First-principles data

According to rev-vdW-DF2, antimony trisulfide in R-3m has a formation energy of -0.27 eV/atom. As measured, Sb2S3 (amorphous, orange) has a formation enthalpy of -147.3 kJ/mol (298 K).
According to HSE06, BaS2 in C2/c has a calculated band gap of 2.72 eV. Measurements on BaS2 (C2/c) find a band gap of 2.72 eV (nanostructure, diffuse reflectance).
At the DD-RSH-CAM with spin-orbit coupling level, ZnBe3Se4 in Pmn21 shows a calculated band gap of 4.25 eV.
At the r2SCAN+rVV10 level, Ba1 Mg2 P4 Sr1 Zn2 in P21/m shows a net spin moment of 0.00 μ_B/atom.
At the r2SCANh level, paraelectric lithium tantalate shows a V/N of 10.5 A^3/atom. When LiTaO3 (R3c) is measured, the volume is 10.56 Å³/atom (diffraction).
At the r²SCAN level, B5 Be1 V2 in Cm shows a K0 of 239 GPa.
According to r²SCAN, B4 Mn3 W1 in P21/m has a K0 of 251 GPa.
According to r²SCAN, Mg2Ni9Zn2Ga6 in R-3m has a formation energy of -0.35 eV/atom.
At the r²SCAN level, Tl2Zn3Se4 in Pmc21 shows a net spin moment of 0.00 μ_B/atom.
At the r²SCAN level, Be1 O8 Si1 Ta2 (100) in I-4m2 shows a surface energy γ of 1.15 J/m².
According to r2SCAN with independent particles and HSE06's gap, at long wavelengths, Ba2 O12 Rb3 Re1 Si1 W1 in P-1 (gap: HSE06, wavelength: 589, thickness: 500) has a static refractive index in the independent-particle approximation of 1.69 and a static birefringence Δn (IPA) of 0.016.
According to r2SCAN+rVV10, Hf3AsSe2 in P-62m has a net spin moment of 0.00 μ_B/atom.
At the Boltzmann equation in r2SCAN level, cuprous chromite in R-3m (temperature: 300) shows an average phonon linewidth-to-frequency ratio at room temperature from the Boltzmann transport equation with r2SCAN of 0.76 % and a r2SCAN BTE coherent share of κ_lat at room temperature of 0.26 %.
At the r2SCAN, from the Fermi surface level, Na6 Ni1 Si2 in P-3m1 shows a direction-averaged plasma frequency of 4.32 eV.
At the r²SCAN level, Ag1 Ca2 O3 in C2/c shows a V/N of 13.5 A^3/atom.
According to PBE0, Nb1 O6 Rb1 Sc2 in R-3 has an ε(0) of 15.8.
At the r2SCAN+rVV10 level, Ga2 In1 P3 in Cmc21 (temperature: 300) shows a max. principal κL (300 K, BTE, r2SCAN) of 47.71 W/m·K, a lattice contribution to the thermal conductivity at room temperature (directional average, single isotope per element, r2SCAN + BTE) of 48.18 W/m·K, a 4ph scattering rate Γ_4ph normalised by the total rate for heat-carrying modes at room temperature (BTE with r2SCAN force constants) of 17.5 %, a MFP below which phonons contribute 50% of κ_lat at room temperature (r²SCAN, BTE) of 655.2 nm, a κph,a (300 K, r2SCAN BTE) of 46.79 W/m·K and a b-axis κl at room temperature obtained by solving the BTE with the r²SCAN functional of 47.71 W/m·K.
According to HSE06, Ge1 Na2 Sn4 Zn1 in I-42d has a calculated band gap of 0.75 eV.
According to HSE06, magnesium hydride in P-31m has a calculated band gap of 4.90 eV.
According to r²SCAN, fluorite-type praseodymium dihydride has a D_calc of 5.53 g/cm³, a formation energy ΔEcp relative to the most competing phases of -22 meV/atom and a DOS at EF of 0.26 per eV per atom. Measurements on it find a density of 5.65 g/cm³.
At the r²SCAN level, Co1 Fe3 Pa2 in Cm shows a K0 of 122 GPa.
According to G0W0 from r2SCAN, Ni3 S2 Se1 in Imm2 (start: r²SCAN) has an inelastic lifetime τ of 2 eV electrons in the G0W0 approximation of 1.7 fs, an inelastic mean free path (IMFP) of 2 eV electrons from G₀W₀ of 0.6 nm, an inelastic lifetime τ of 2 eV holes in the G0W0 approximation of 2.5 fs, a hot-hole inelastic mean free path λh at 2 eV from one-shot GW of 0.2 nm and an inelastic mean free path (IMFP) of 5 eV electrons from G₀W₀ of 1.7 nm.
According to r2SCAN+rVV10, Ba2 O6 Sb1 Sn1 in P4/mmm has a V/N of 14.6 A^3/atom.
At the r²SCAN level, As11 Be4 Sn1 in C2/m shows a shear modulus μ of 32 GPa and a Young's modulus E of 76 GPa.
According to Boltzmann equation in r2SCAN+U, Cu1 O4 V1 Zn1 in C2221 has a r2SCAN+U BTE mode-averaged phonon linewidth normalized by frequency at room temperature of 10.77 %.
At the r²SCAN level, In1 Sn4 (0001) in P6/mmm shows a surface energy γ of 0.43 J/m².
According to r²SCAN, Zn3Al in P-6m2 has a net spin moment of 0.00 μ_B/atom.
At the r2SCAN+rVV10 level, the (10-11) surface of LiBeP in R3m shows a surface energy γ of 0.85 J/m².
According to r2SCAN+rVV10, S2 Sb2 Te1 in R-3m has a K0 of 35 GPa.
According to r²SCAN, 2H-vanadium disulfide has a TDDFT reflectance at 58.4 nm of 23.7 %, a TDDFT reflectance at 30.4 nm of 0.12 %, a 1/α at 58.4 nm (TDDFT) of 11.1 nm and a 1/α at 30.4 nm (TDDFT) of 119.2 nm.
At the r²SCAN level, LiNbSiO5 in Pnma shows a formation energy of -2.89 eV/atom.
According to HSE06, gamma′-GaSe in R-3m has a calculated minimum vertical gap between the valence and conduction bands of 1.70 eV and a calculated E_gap with SO coupling of 1.67 eV. Experimentally, GaSe (hexagonal layered) has a smallest direct gap of 2.2 eV. Experimentally, GaSe (phase not stated) has a band gap of 2.0 eV (approximate value).